DFT results

| Formula | Symmetry | System | lab value | Theory | Remark | Result |
|---|---|---|---|---|---|---|
| ordered PtSn0.5Ge0.5O | Pc, No. 7 | 2 + 2 superlattice | - | MACE-MPA-0 (machine-learned potential) | - | average volume per atom 15.7 Å3/atom |
| Cs2Cd2PBi | P4mm, No. 99 | - | - | PBEsol | - | electronic density of states near the Fermi level (within about 0.4 eV) 0.098 states/eV per atom |
| ordered TiZn0.5Cd0.5Mg2 | P4/mmm, No. 123 | 2 + 2 superlattice | - | PBEsol | - | average volume per atom 18.4 Å3/atom |
| SnTeSe | P-3m1, No. 164 | 4 + 4 superlattice | - | rev-vdW-DF2 | - | average volume per atom 27.9 Å3/atom |
| Cu2YLiP2 | P-3m1, No. 164 | - | - | PBEsol | - | average volume per atom 14.4 Å3/atom |
| ordered HfZr0.5Ti0.5N | Pm, No. 6 | 1 + 1 superlattice | - | r2SCAN | - | density 9.673 g/cc; mean nearest-neighbour distance 2.189 Å; cell length a 5.104 Å; length of lattice vector b 3.190 Å; length of lattice vector c 5.525 Å; interaxial angle β in the conventional cell 90.03 ° |
| Zr2Si | P4/nmm | - | - | HSE06 | - | electronic density of states near the Fermi level (within about 0.4 eV) 0.572 states/eV per atom; VRH shear modulus G 64.50 GPa; VRH-averaged elastic modulus E 165.1 GPa; stiffness matrix element C11 168.7 GPa; stiffness matrix element C12 106.7 GPa; stiffness matrix element C13 73.58 GPa |
| YGaSi2 | P4/mmm | - | - | SevenNet-0 (machine-learned potential) | doubtful: it relaxed to a cell whose proportions differ from the given one's by over 8% | VRH shear modulus G 19.50 GPa; VRH-averaged elastic modulus E 54.60 GPa; stiffness matrix element C11 94.62 GPa; stiffness matrix element C12 81.02 GPa; stiffness matrix element C13 93.38 GPa; stiffness matrix element C33 134.1 GPa |
| NiTe | - | sheet, two layers, parallel, Te over Ni | - | LDA | - | WF 4.80 eV |
| AlAg | P-3m1 | 2 + 2 superlattice | - | LDA | - | Debye characteristic temperature from elastic data 261.8 K |
| CsGdSeS | P2/c | 2 + 2 superlattice | - | MACE-MPA-0+D3(BJ) (machine-learned potential) | - | average volume per atom 30.8 Å3/atom |
| rock salt yttrium(III) nitride | - | - | volume 14.65 Å³/atom (diffraction) | revTPSS | - | average volume per atom 14.7 Å3/atom |
| Ti | P6/mmm | - | Ti (P63/mmc): volume 17.66 Å³/atom (diffraction) | r2SCAN | - | average volume per atom 17.0 Å3/atom |
| Pt3Al3Ti2 | R-3m, No. 166 | 1 + 1 superlattice | - | EAM (force field) | - | VRH shear modulus G 41.24 GPa; VRH-averaged elastic modulus E 113.7 GPa; Poisson's ratio (Hill) 0.378; polycrystalline longitudinal sound velocity 4.589 km s⁻¹; transverse wave speed cT in a polycrystalline solid 2.032 km s⁻¹; Debye characteristic temperature from elastic data 271.9 K |
| ZnMgSbN3 | Cm, No. 8 | 1 + 1 superlattice | - | HSE06 | - | effective mass of electrons 0.18 m0 |
| Ga2Co2Ir2FeHf | P-4m2, No. 115 | - | - | PBEsol | - | ΔHf -0.43 eV atom⁻¹ |
| K6OSe2 | P-3m1 | - | - | LDA | - | effective mass of electrons 0.27 m0 |
| BaSrO2 | P-3m1 | 2 + 2 superlattice | - | rigid-ion Morse (force field) | - | VRH shear modulus G 30.93 GPa; VRH-averaged elastic modulus E 79.77 GPa; Poisson's ratio (Hill) 0.290; polycrystalline longitudinal sound velocity 4.306 km s⁻¹; transverse wave speed cT in a polycrystalline solid 2.343 km s⁻¹; Debye characteristic temperature from elastic data 292.0 K |
| Sc3InSe3S3 | R3 | 2 + 2 superlattice | - | MGGAC | - | theoretical energy gap 1.80 eV |
| ordered Ta0.5Nb0.5Mo3 | P4/mmm, No. 123 | 1 + 1 superlattice | - | MACE-MPA-0 (machine-learned potential) | - | VRH shear modulus G 101.9 GPa; VRH-averaged elastic modulus E 273.7 GPa; stiffness matrix element C11 413.2 GPa; stiffness matrix element C12 275.3 GPa; stiffness matrix element C13 181.0 GPa; stiffness matrix element C33 517.6 GPa |
| Mg2Cd2CoCu3 | P4mm | 1 + 1 superlattice | - | LDA | - | bulk modulus B 109 GPa |
| PbSnTe2 | P-3m1, No. 164 | 1 + 1 superlattice | - | HSE06 | - | electronic density of states near the Fermi level (within about 0.4 eV) 0.089 states/eV per atom |
| ordered Zn0.5Cd0.5As2 | P2221, No. 17 | 2 + 2 superlattice | - | OFR2 | - | average volume per atom 22.8 Å3/atom |
| delafossite CuAlO2 | R-3m | - | a = 2.86 Å (delafossite), density 5.104 g/cm³ (rhombohedral, X-ray) | r2SCAN | - | cell length a 2.843 Å; length of lattice vector c 16.97 Å; density 5.138 g/cc; mean nearest-neighbour distance 1.875 Å; mean bond length at the Al site for 6-fold coordination 1.903 Å |